Formula, Symmetry, System, expt., Theory, Remark, Result
Al5Ni2Ru3, P2/m, -, -, LDA (VWN), -, density of states N(E) averaged over approximately EF ± 0.2 eV 0.224 states/eV per atom
AlIn2P2As, P3m1, -, -, r2SCANh, -, theoretical minimum direct energy gap 1.575 eV
C5H13Cl3N2Mn, P21, -, -, HLE17, -, highest spin magnetic moment among all atomic sites 4.558 μ_B
Zn2Cd5Se2Te5, R3m, -, -, HSE, -, theoretical minimum direct energy gap 1.075 eV
InPd, Pm-3m, "biaxial ε∥ = -3%, (111) plane", -, r²SCAN, -, mean atomic volume 17.1 Å^3/atom
perovskite potassium zinc trifluoride, -, -, volume 13.29 Å³/atom (diffraction), PET-OMat-S (machine-learned potential), -, mean atomic volume 14.1 Å^3/atom
CdCo2Mg, P4/mmm, -, -, mBEEF, not the ground state; doubtful, mean atomic volume 15.0 Å^3/atom
Ni3CoPd2Ru2Mn4, I4mm, -, -, r²SCAN, -, density of states N(E) averaged over approximately EF ± 0.4 eV 0.674 states/eV per atom; near-EF spin polarization 11.66 %; highest spin magnetic moment among all atomic sites 3.835 μ_B